Simulation summary

Q: What does evGW@r2SCAN give for ilmenite-type CuVO3 (R-3, No. 148)?
A: The calculated band gap is 1.24 eV.

Task: estimate the HISS result for a (110)-oriented film of MgIr8 (about 12 Å thick ({100} on the underlying cubic axes), with Co for the outermost Ir).
Answer: calculated band gap 0.00 eV

Q: What does PBEsol give for trigonal Zn3S2Te (P3m1, No. 156)?
A: The calculated band gap is 0.25 eV.

Q: What does r2SCAN give for tetragonal Fe3Pt (I4/mmm, No. 139)?
A: The calculated band gap is 0.00 eV.

Task: estimate the HISS result for the (100) surface of RhCu5 (Cmmm) (5.5 Å film).
Answer: calculated band gap 0.00 eV

Task: estimate the HSE06 result for In4NPAs2 (Pmm2).
Answer: calculated band gap 0.00 eV

Task: estimate the r2SCAN result for RbHg2InTe4 (I222).
Answer: calculated band gap 1.64 eV

Task: estimate the HSE06 result for the (1 0 0) face of monoclinic Ba4Sr2Ca3 (C2/m, No. 12) (9.4 Å film).
Answer: calculated band gap 0.00 eV

Task: estimate the HISS result for a (0001)-oriented film of Rh2Ni3 (about 10 Å thick ({111} on the underlying cubic axes), with Cu for the outermost Ni).
Answer: calculated band gap 0.00 eV

Task: estimate the HSE06 result for the (0 0 1) face of monoclinic CrP4 (C2/c, No. 15) (7.9 Å film) (remark: doubtful).
Answer: calculated band gap 0.00 eV

Task: estimate the PBEsol result for the (1 1 0) face of tetragonal RhPd5 (P4/mmm, No. 123) (5.8 Å film).
Answer: calculated band gap 0.00 eV

Task: estimate the HSE06 result for monoclinic Sn4Ge4Se3STe4 (Cm, No. 8).
Answer: calculated band gap 0.80 eV

Q: What does HISS give for rhombohedral AgAsO3 (R-3, No. 148)?
A: The calculated band gap is 2.96 eV.

Q: What does v2-sregTM give for the (101) surface of PtIn4 (P4/nbm) (4.3 Å film)?
A: The calculated band gap is 0.00 eV.

Q: What does vdW-DF-cx give for monoclinic YAlNb2O8 (C2, No. 5)?
A: The calculated band gap is 2.55 eV.

Q: What does HISS give for the (10-10) face of hexagonal Ti6CuTe2 (P-62m, No. 189) (18.3 Å film)?
A: The calculated band gap is 0.00 eV.

Q: What does MS2 give for Te2SeSO8 (Cm)?
A: The calculated band gap is 3.28 eV.

Q: What does HISS give for the (1 0 0) face of arsenopyrite-type FeAsSe (10.7 Å film)?
A: The calculated band gap is 1.38 eV.
Experimentally, bulk FeAsSe (P21/c) has a band gap of 0.6 eV (Arrhenius slope of resistivity).

Q: What does r2SCAN give for tetragonal PtNi2CuAl2 (P4mm, No. 99)?
A: The calculated band gap is 0.00 eV.

Task: estimate the r2SCAN result for the (0 1 0) face of orthorhombic Sc2WBiO8 (Cmmm, No. 65) (10.3 Å film).
Answer: calculated band gap 0.00 eV

Task: estimate the optB88-vdW result for the (100) surface of LiZnPO4 (I-4) (4.7 Å film).
Answer: calculated band gap 3.99 eV

Task: estimate the HSE06 result for the (1 0 0) face of tetragonal ZrAg2 (I4/mmm, No. 139) (5.3 Å film).
Answer: calculated band gap 0.00 eV

Task: estimate the HSE06 result for monoclinic Cs3BAs2 (C2/c, No. 15).
Answer: calculated band gap 2.19 eV
Experimentally, Cs3BAs2 (monoclinic) has a band gap of 1.8 eV (single crystal).

Task: estimate the HSE06 result for the (0 1 0) face of orthorhombic ordered Sc0.8Ga0.2N (Immm, No. 71) (4.5 Å film).
Answer: calculated band gap 2.09 eV